First-principles data

Calculations on the FeCoB2 (100) surface (Pmn21) (film thickness 4.5 Å) with GGA-PBEsol yield a density of states within about 0.2 eV of the Fermi level of 0.673 states/eV per atom, a spin polarisation near the Fermi level of -37.72 % and a largest spin moment on one atom of 1.801 μB.
Calculations on TiNb4AlC2 (P-6m2) with GGA-PBEsol yield a lattice constant a of 3.073 Å and a lattice constant c of 14.22 Å.
With GGA-PBE, we obtain for the (10-10) surface of MgTe (P6422) (14.2 Å film) a calculated smallest direct gap of 1.734 eV. When bulk MgTe (F-43m) is measured, the band gap is 3.6 eV.
Calculations on a sheet of PbGeBr2I2 (P2/m) (1 layer) with rVV10 yield a cleavage energy of 0.25 J/m².
Calculations on the (001) surface of SnC (Fm-3m) (7.1 Å film) with GGA-PBEsol yield a surface energy of 0.90 J/m².
With PET-OMAD-S (machine-learned potential), we obtain for MgZn2Si3N6 (P31m) a shear modulus (Hill average) of 91.23 GPa, a Young's modulus (Hill average) of 232.7 GPa, a highest zone-centre vibration of the computed cell of 1012 cm⁻¹ and an energy of mixing from ZnSiN2 and MgSiN2 in the P3m1 structure of -8.627 meV/atom.
With GGA-PBEsol, we obtain for a neutral Na vacancy (site 7 of 7) in Na7Al3O8 (P-1) (36-atom cell) a net spin moment of the cell of 1 μB and a largest spin moment on one atom of 0.132 μB.
Calculations on Hf8C5 (R-3m) with r²SCAN yield a density of states within about 0.4 eV of the Fermi level of 0.378 states/eV per atom.
With GGA-PBE, we obtain for the Ge_In defect in a sheet of InSe (1/24 substitution) a work function of 4.33 eV.
Calculations on the rock-salt LaAs (001) surface (Fm-3m) (film thickness 15.3 Å) with GGA-PBEsol yield a work function of 3.76 eV.
With GGA-PBEsol, we obtain for CrFeAs2 (Pmc21) a lattice constant a of 3.227 Å, a lattice constant b of 6.045 Å, a lattice constant c of 5.510 Å, a density of 7.961 g/cm³, a mean distance to the nearest neighbour of 2.347 Å and a shortest distance between two atoms of 2.317 Å.
Calculations on the BSb (110) surface (F-43m) (film thickness 9.3 Å) with r2SCAN+rVV10 yield a calculated band gap of 0.33 eV.
Calculations on TiMoSe4 (P-6m2) with PBE+D3(BJ) yield a lattice constant a of 3.356 Å and a lattice constant c of 12.49 Å.
Calculations on AlGa3Sb4 (P-43m) with GGA-PBE yield a formation energy of -0.16 eV per atom.
Calculations on Rh substituting for Pt (next to 2 S and 4 Se) in Pt2SSe3 (Pm) (1 in 8) with GGA-PBE yield a density of states within about 0.4 eV of the Fermi level of 0.204 states/eV per atom.
With PW91, we obtain for InBN2 (P3m1) a hole mass (harmonic mean over directions) of 0.345 m_e.
With HSE06+D3(BJ), we obtain for a neutral O vacancy (next to 1 Al and 1 Si) in sillimanite (Al2SiO5) (Pnma) (32-atom cell) a calculated widest gap near the Fermi level of 6.020 eV and a calculated gap between filled and empty levels of 6.020 eV. Experiment gives undoped Al2SiO5 (Pnma) a band gap of 9.1 eV (single crystal, XPS valence edge plus core-level electron energy loss onset).
Calculations on α-quartz GeO2 with r²SCAN yield a calculated band gap of 3.96 eV. Experiment gives it a band gap of 6.6 eV (hexagonal, quartz type).
Calculations on WC-type MoN (P-6m2) with r²SCAN yield a density of states within about 0.2 eV of the Fermi level of 0.533 states/eV per atom and a mean Fermi velocity of 6.453 10⁵ m/s.
With PET-OMat-S (machine-learned potential), we obtain for Ni2GeSi (P21/m) (remark: without LO-TO splitting) a highest zone-center phonon frequency of 375 cm⁻¹.
Calculations on a neutral H interstitial in MgZn4O5 (Cm) (30-atom cell, from the pure elements) with GGA-PBEsol yield a formation energy of 1.19 eV.
Calculations on Na2TaNbO6 (R3) with GGA-PBE yield a shear modulus (Hill average) of 58.60 GPa, a Young's modulus (Hill average) of 150.1 GPa, an elastic constant C11 of 213.1 GPa, an elastic constant C12 of 69.25 GPa, an elastic constant C13 of 66.08 GPa and an elastic constant C33 of 199.4 GPa.
Calculations on a 2D sheet of InGaS2 (R3m) (4 monolayers) with PBE+D3(BJ) (remark: doubtful) yield an electron affinity of 5.34 eV.
With DFT-LDA, we obtain for the Bi_Te defect (next to 3 Zr) in HfZrSe2Te2 (P3m1) (with 25% bismuth) a density of states within about 0.4 eV of the Fermi level of 0.320 states/eV per atom.